DFT results

r2SCAN run on ReCoB [Pnma] finished: ω_p = 2.92 eV, √⟨v_F²⟩ = 2.28 ×10⁵ m/s, bulk resistivity × electron mean free path = 13.9 ×10⁻¹⁶ Ω m², lowest Drude plasma frequency = 2.15 eV, largest principal plasma frequency = 3.80 eV, product of resistivity and electron mean free path along the most favourable axis = 8.71 ×10⁻¹⁶ Ω m²
r²SCAN+U run on rutile CrO2 [P42/mnm] finished: d_NN(Cr–O) = 1.89 Å
r²SCAN+rVV10 run on hexagonal La2NiSb2 (lanthanum nickel antimonide) [P6_3/mmc] finished: calculated electronic band gap E_g with SOC included = 0.00 eV
r²SCAN+rVV10 run on 1T-RhTe2 [P-3m1] finished: CIELAB lightness L* = 79, CIE a* = -1, b* (CIELAB color) = -1, C* value in CIELAB color space = 1
r2SCAN run on hexagonal Ce2HSe2F [P-6m2] finished: mean Ce Bader volume = 19.4 Å^3, mean H Bader volume = 8.6 Å^3, mean Se Bader volume = 30.3 Å^3, mean F Bader volume = 11.5 Å^3
r2SCAN run on tetragonal intermetallic Ni4Pd3Pt [I4/mmm] finished: normalized volume derivative of the magnetic moment, (V/M)(dM/dV) = 0.82, B = 200 GPa
r2SCAN run on Mg8In [I4/mmm] finished: resistivity–mean free path product along the worst axis = 12.5 ×10⁻¹⁶ Ω m²
r2SCAN run on monoclinic Ca3Al2TiO8 (calcium aluminum titanium oxide) [P2_1] finished: pressure derivative of the band gap = 16.3 meV/GPa, calculated band-gap deformation potential dE_g/d ln V = -2.66 eV, calculated dE_g^dir/d ln V = -2.66 eV, B = 163 GPa
r²SCAN+U run on LiAgUCl6 [P-31c] finished: magnetic polarization J = 0.10 T
r2SCAN run on tetragonal CaHf(AsO4)2 [I-4m2] finished: electron DOS effective mass = 0.46 m_0, N_c at 300 K = 7.8e+18 cm^-3, CB1–CB2 separation = 1.40 eV, effective mass (holes) = 3.5 m_0, m_dh* = 5.2 m_0, effective density of states for holes at T = 300 K = 2.9e+20 cm^-3
r2SCAN run on monoclinic intermetallic MnPd4Sn [C2/m] finished: manganese 3d density of states at the Fermi energy per eV per manganese atom = 0.22, palladium 4d density of states at the Fermi energy per eV per palladium atom = 0.21, tin 5s density of states at the Fermi energy per eV per tin atom = 0.080, tin 5p density of states at the Fermi energy per eV per tin atom = 0.40
r2SCAN run on rhombohedral intermetallic ZnGaSn2 [R3m] finished: N(E_F) with SOC = 0.30 per eV per atom
r2SCAN run on tetragonal intermetallic Sc2PdGa2 [P4/mbm] finished: density of states at the Fermi energy = 0.58 per eV per atom
r²SCAN+rVV10 shifted to the HSE06 gap run on Gd3BiO4Br4 [Amm2] finished: n (E ∥ a, λ = 589 nm) = 2.19, refractive index along the b axis at 589 nm = 2.20, n_c(589 nm) = 2.09
r2SCAN run on rhombohedral KBrO3 [R3m] finished: magnitude of C_Q(Br) = 348 MHz, position of the highest-frequency peak in the bromine NQR spectrum = 174 MHz, electric field gradient V_zz at O = 19.1 ×10²¹ V/m², (V_xx − V_yy)/V_zz at the O site = 0.07, magnitude of C_Q(O) = 11.8 MHz, position of the highest-frequency peak in the oxygen NQR spectrum = 3.54 MHz
r2SCAN run on orthorhombic Ba(BrO3)2 [Fdd2] finished: E_form = -0.74 eV atom⁻¹; vs experimental value: Ba(BrO3)2 (C2/c): formation enthalpy -752.7 kJ/mol (compiled standard thermochemical table)
r²SCAN+rVV10 run on triclinic C10H8F3LiN4O [P-1] finished: volume per atom = 10.2 Å³/atom
r²SCAN+U run on tetragonal MgFeVO4 (magnesium iron vanadium oxide) [P4_1] finished: electron DOS effective mass = 2.9 m_0, N_c at 300 K = 1.2e+20 cm^-3, energy offset of the next same-spin conduction band = 0.12 eV, absolute energy difference between the majority- and minority-spin conduction band edges = 1.57 eV, effective mass (holes) = 4.3 m_0, m_dh* = 3.9 m_0
r2SCAN run on orthorhombic intermetallic RbK2LiPb4 [Cmcm] finished: average Bader charge of Rb = 0.74 e, average Bader charge of K = 0.74 e, average Bader charge of Li = 0.86 e, average Bader charge of Pb = -0.77 e
r²SCAN+rVV10 run on tetragonal NbV3O10 (niobium vanadium oxide) [P-4m2] finished: splitting of the top two valence bands = 0.69 eV
r2SCAN run on tetragonal intermetallic Ba3Ca12Mg [P4/mmm] finished: volume-specific absorption cross-section σ_abs/V of a small sphere in H₂O (400–700 nm) = 64 μm²/μm³, volume-specific absorption cross-section σ_abs/V of a small sphere in H₂O (700–1350 nm) = 7.4 μm²/μm³
r2SCAN run on monoclinic intermetallic FePd4Cu3 [C2/m] finished: average Bader charge of Fe = 0.67 e, average Bader charge of Pd = -0.29 e, average Bader charge of Cu = 0.16 e
r²SCAN+rVV10 run on triclinic C21H15NO3 [P-1] finished: E_form = -0.13 eV atom⁻¹
r2SCAN run on rhombohedral PbGa2Sb2O7 [R32] finished: CBM effective mass = 0.96 m_0